HfZrTi2N4 (space group Pmmm); PET-MAD-S 1.6 (machine-learned potential); GH 142.3 GPa; aggregate Young's modulus Y (VRH) 356.1 GPa; ν_VRH 0.251; longitudinal wave velocity of the polycrystalline aggregate 7.292 km/s; aggregate shear-wave velocity VS 4.203 km/s; elastic Debye temperature θD 627.4 K
orthorhombic Sc2Ga2BN5 (space group Imm2); DD-RSH-CAM; theoretical Eg 3.5 eV
Cd2Zn3O5 (space group R3m); LDA (remark: doubtful: it includes the strain energy of another functional's geometry); formation energy -1.5 eV atom⁻¹
tetragonal LiKSe (space group P4/nmm), at p = 3 GPa; GGA-PBEsol; unit-cell parameter a 4.329 angstrom; lattice constant c 6.948 angstrom; ρ_calc 3.189 g cm⁻³; average nearest-neighbor distance 2.775 angstrom; shortest bond length from Se to its first coordination sphere 2.555 angstrom; longest Se–X distance (X = first-shell neighbor) 2.555 angstrom [expt.: LiKSe (P4/nmm) at ambient pressure: a = 4.517, c = 7.241 Å (Guinier X-ray powder diffraction)]
tetragonal MnKSe2 (space group I-4m2); HISS (remark: doubtful: it relaxed to a cell whose proportions differ from the given one's by over 8%); near-Fermi-level density of states (DOS, window half-width ≈ 0.2 eV) 0.232 states/eV per atom; spin polarisation of the electronic states near the Fermi level 100 %; maximum local spin moment 4.489 μB
tetragonal Zn2PtMg3 (space group P4/mmm), fixed Mg3PtAu2 cell; GGA-PBEsol; near-Fermi-level density of states (DOS, window half-width ≈ 0.2 eV) 0.286 states/eV per atom; Drude plasma energy ħω_p averaged over directions 7.307 eV; in-plane Drude plasma frequency 7.339 eV; intraband plasma frequency ωp (E ∥ c) 7.243 eV; product of resistivity and electron mean free path, averaged over directions 10.18 10⁻¹⁶ Ω m²; ρλ figure of merit for basal-plane transport 10.06 10⁻¹⁶ Ω m²
cubic CoMn2Ge (space group F-43m); WC (remark: doubtful); total magnetic moment per atom 0.7 μB/atom [expt.: saturation moment per atom = 0.7475 μB (polycrystal, 5 K, SQUID)]
cubic RhNbGe (space group F-43m), +1.5% uniaxial strain parallel to [110]; MS0; E_strain 2.542 meV atom⁻¹; uniaxial stress (+ tensile, − compressive) 3.222 GPa
rhombohedral HgCd2Mg2Te5 (space group R3m), (0001) biaxial strain, ε = -3.6%; AM05; theoretical direct band gap 0.738 eV
tetragonal Sn3AgCa (space group I4mm), fixed BaAgSn3 cell; HSE; near-Fermi-level density of states (DOS, window half-width ≈ 0.2 eV) 0.326 states/eV per atom
cubic Cu2Sr (space group Fd-3m); GGA-PBEsol; bulk elastic modulus 58 GPa
IrPtAl2 (space group P4/mmm); WC; near-Fermi-level density of states (DOS, window half-width ≈ 0.2 eV) 0.210 states/eV per atom; average electron speed at the Fermi level 10.04 10⁵ m/s